crystal & space group & case & functional & remark & volume per atom [Å³ per atom] & observed \\
\hline
FeCo & Amm2 & - & MEAM (force field) & - & 11.5 & FeCo (Pm-3m): volume = 11.66 Å³/atom (diffraction) \\
Sn₃GeSe₄ & Pm & +1% biaxial strain in the (001) plane & r2SCAN+rVV10 & - & 26.7 & - \\
PbBr₂ & Cmce & - & rev-vdW-DF2 & doubtful: a label or description may not fit the structure that was computed & 36.4 & PbBr2 (Pnma): volume = 30.34 Å³/atom (diffraction) \\
Ti₂NbHfO₈ & Pmmm & -2.4% biaxial strain in the (001) plane & DFT (r2SCAN) & - & 10.9 & - \\
Nb3Hf2C2N3 & Imm2 & - & MACE-MPA-0 (machine-learned potential) & - & 11.4 & - \\
SnO₂ & I4/m & -0.8% uniaxial strain along [001] & PET-OMat-S (machine-learned potential) & - & 15.7 & unstrained SnO2 (P42/mnm): volume = 11.91 Å³/atom (diffraction) \\
Ge₂Si & P-3m1 & - & DFT-LDA & - & 21.0 & - \\
SnTiSi2O8 & Cmmm & - & rigid-ion Morse (force field) & - & 9.7 & - \\